Computed values

DFT-r2SCAN predicts that ZrTa2Ru3 (P4/mmm) has a mass density of 12.74 g cm⁻³, a mean nearest-neighbour (NN) spacing of 2.713 Å, a cell length a of 3.109 Å, a c of 10.20 Å and a mean Ta-site bond distance (CN = 8) of 2.700 Å.

sX-LDA predicts that PdTe$_{2}$ (#164) has a D(E) averaged from about 0.2 eV below to about 0.2 eV above E$_{F}$ of 0.438 states/eV per atom and a ⟨v$_{F}$⟩ of 7.644 10⁵ m/s.

LAK predicts that KAsF$_{6}$ (#148) has a cell volume per atom of 13.0 Å3/atom. Experiment gives KAsF6 (R-3) a volume of 14.17 Å³/atom (291 K, diffraction).

non-SCC DFTB (tight binding) predicts that SiC (#24) ((001) plane strained biaxially by -0.5%) has an E$_{strain}$ of 0.686 meV atom⁻¹ and a mean in-plane stress σ$_{∥}$ (positive = tensile) of -1.768 GPa.

mBEEF gives LaCo$_{2}$Al (#166) a cell volume per atom of 19.4 Å3/atom.

DFT (LDA) predicts that Cr$_{2}$Co (#227) (biaxially strained by -1.5% in the (111) plane, cell otherwise fixed) has an E$_{strain}$ of 9.988 meV atom⁻¹ and a mean in-plane stress σ$_{∥}$ (positive = tensile) of -9.962 GPa.

WC gives AgAuIn4 (P4/mmm) a calculated energy gap of 0.00 eV.

DFT-r2SCAN gives SnS$_{2}$ (#140) (keeping the PbS$_{2}$ lattice) a mean nearest-neighbour (NN) spacing of 2.421 Å and a mean Sn-site bond distance (CN = 8) of 3.095 Å.

PBEsol+D3(BJ) predicts that MgCdS2 (P-4m2) (-1.2% biaxial strain in the (001) plane) has an E$_{strain}$ of 0.933 meV atom⁻¹ and a mean in-plane stress σ$_{∥}$ (positive = tensile) of -0.573 GPa.

r2SCANh predicts that NdHI$_{2}$ (#194) (applied [11-20]–[0001] shear of +0.75%) has a largest on-site spin moment of 2.717 μB.

DFT-HSE06 predicts that Si7Ge9 (P3m1) has a calculated lowest direct bandgap of 0.869 eV.

DFT-r2SCAN gives CuBi$_{2}$ReO$_{6}$ (#12) a mass density of 9.513 g cm⁻³, a mean nearest-neighbour (NN) spacing of 2.038 Å, a length of lattice vector b of 5.419 Å and a mean Re-site bond distance (CN = 6) of 1.980 Å.

vdW-DF-cx predicts that FrKI$_{2}$ (#166) ((0001) plane strained biaxially by +1.5%) has an E$_{strain}$ of 0.749 meV atom⁻¹ and a mean in-plane stress σ$_{∥}$ (positive = tensile) of 0.156 GPa.

PET-OMat-S (machine-learned potential) predicts that Zr$_{3}$PtAl$_{3}$Ge$_{2}$ (#189) has a cell volume per atom of 17.8 Å3/atom.

DFT-HSE06 predicts that Ba$_{3}$Mg$_{3}$AsP$_{2}$H$_{3}$ (#146) has a calculated lowest direct bandgap of 2.894 eV.

DFT-PBEsol predicts that SrRhNiGa2 (I-4m2) has an elastic tensor component C$_{33}$ of 105.5 GPa, an elastic tensor component C$_{44}$ of 46.48 GPa, a direction-averaged Drude plasma frequency of 4.196 eV, a free-carrier plasma energy in the ab plane of 3.700 eV, a c-axis Drude plasma frequency of 5.045 eV and a (ρλ)_avg over directions of 18.01 10⁻¹⁶ Ω m².